Calculated properties

With PBEsol, we obtain for MgCd3O4 (No. 8) (under an applied pressure of 5 GPa) a lattice constant a of 12.71 Å, a b lattice parameter of 3.450 Å, a c of 6.040 Å, a D_calc of 6.103 g/cc, an average nearest-neighbor distance of 2.055 Å and an average nearest-neighbor distance at the 4-coordinate Cd site of 2.163 Å.

Measurements on CuRhO2 (R-3m) find a = 3.082, c = 17.094 Å (powder X-ray diffraction at room temperature). With PBEsol, we obtain for delafossite CuRhO2 a lattice constant a of 3.071 Å, a c of 16.95 Å, a D_calc of 7.143 g/cc, an average nearest-neighbor distance of 1.879 Å, a shortest Rh–neighbor distance in the first coordination shell of 2.034 Å and a maximum first-shell bond length around rhodium of 2.034 Å.

With PBE, we obtain for Pb4HgSnTe6 (P-3m1) a lattice constant a of 4.572 Å, a c of 22.32 Å, a D_calc of 7.865 g/cc and an average nearest-neighbor distance of 3.205 Å.

With r²SCAN, we obtain for Hf3GeO8 (Cmmm) (at 3 GPa) a lattice constant a of 7.024 Å, a b lattice parameter of 9.919 Å, a c of 3.495 Å, a D_calc of 10.04 g/cc, an average nearest-neighbor distance of 2.113 Å and a shortest O–neighbor distance in the first coordination shell of 2.086 Å.

Calculations on Mg4SiGe (No. 166) with PBE yield a lattice constant a of 4.517 Å, a c of 22.10 Å, a D_calc of 2.524 g/cc, an average nearest-neighbor distance of 2.759 Å, a shortest Ge–neighbor distance in the first coordination shell of 2.769 Å and a maximum first-shell bond length around germanium of 2.773 Å.

With PBEsol, we obtain for Mg2Cd4SeTe5 (Pmm2) a lattice constant a of 4.540 Å, a b lattice parameter of 4.541 Å, a c of 19.14 Å, a D_calc of 5.115 g/cc and an average nearest-neighbor distance of 2.760 Å.

Calculations on Sn4Pb4C5Ge3 (No. 156) with rev-vdW-DF2 yield a lattice constant a of 3.596 Å, a c of 31.18 Å, a D_calc of 7.519 g/cc and an average nearest-neighbor distance of 2.436 Å.

Experiment gives ZnS (R3m) a = 3.82, c = 46.8 Å (15R, hexagonal axes). Experiment gives ZnS (wurtzite, P63mc) a density of 4.1 g/cm³ (300 K). With PBEsol, we obtain for 15R-ZnS (R3m) a lattice constant a of 3.783 Å, a c of 46.43 Å, a D_calc of 4.217 g/cc, an average nearest-neighbor distance of 2.318 Å, a shortest Zn–neighbor distance in the first coordination shell of 2.317 Å and a maximum first-shell bond length around zinc of 2.322 Å.

Calculations on a 2D form of VSnSe4 with PBEsol yield a lattice constant a of 3.476 Å, a b lattice parameter of 6.578 Å, an average nearest-neighbor distance of 2.522 Å, a vertical height h between the lowest and highest atoms of 3.120 Å, a shortest Se–neighbor distance in the first coordination shell of 2.469 Å and a maximum first-shell bond length around selenium of 2.722 Å.

Calculations on TaMo3S5Te3 (Pm) (+0.8% uniaxial strain along [100]) with r²SCAN+D3(BJ) yield a lattice constant a of 5.828 Å, a b lattice parameter of 3.236 Å, a c of 13.34 Å, a D_calc of 6.678 g/cc, an average nearest-neighbor distance of 2.497 Å and a shortest S–neighbor distance in the first coordination shell of 2.386 Å.

With PBE+D3(BJ), we obtain for MoReSn2S8 (No. 156) (+1.2% strain applied along the [11-20] axis) a lattice constant a of 3.388 Å, a c of 23.54 Å, a D_calc of 5.458 g/cc, an average nearest-neighbor distance of 2.491 Å, a shortest Re–neighbor distance in the first coordination shell of 2.413 Å and a maximum first-shell bond length around rhenium of 2.424 Å.

Calculations on WMoSe4 (No. 187) (biaxially strained by +1% in the (0001) plane) with rev-vdW-DF2 yield a lattice constant a of 3.335 Å, a c of 13.00 Å, a D_calc of 7.900 g/cc, an average nearest-neighbor distance of 2.549 Å, a shortest Mo–neighbor distance in the first coordination shell of 2.546 Å and a maximum first-shell bond length around molybdenum of 2.546 Å.

Calculations on Y2InGaO6 (P-6m2) (+2% biaxial strain in the (0001) plane) with PBEsol yield a lattice constant a of 3.662 Å, a c of 11.54 Å, a D_calc of 5.681 g/cc, an average nearest-neighbor distance of 2.063 Å, a shortest Y–neighbor distance in the first coordination shell of 2.293 Å and a maximum first-shell bond length around yttrium of 2.314 Å.

Calculations on Ta3NbC4 (No. 65) (-1% strain applied along the [010] axis) with PBE yield a lattice constant a of 6.347 Å, a b lattice parameter of 8.859 Å, a c of 3.175 Å, a D_calc of 12.72 g/cc, an average nearest-neighbor distance of 2.213 Å and a shortest C–neighbor distance in the first coordination shell of 2.206 Å.

With PBEsol, we obtain for In2GaSb3 (No. 44) a lattice constant a of 4.521 Å, a b lattice parameter of 13.54 Å, a c of 6.374 Å, a D_calc of 5.657 g/cc, an average nearest-neighbor distance of 2.708 Å and a shortest Ga–neighbor distance in the first coordination shell of 2.648 Å.

When LiGeTaO5 (C2/c) is measured, a = 7.589, b = 8.13, c = 7.509 Å (diffraction structure determination, on the paper's own axes). Calculations on LiGeTaO5 (No. 15) with PBEsol yield a lattice constant a of 7.609 Å, a b lattice parameter of 8.121 Å, a c of 7.505 Å, a D_calc of 5.608 g/cc, an average nearest-neighbor distance of 1.829 Å and a β angle of the conventional unit cell of 119.6 °.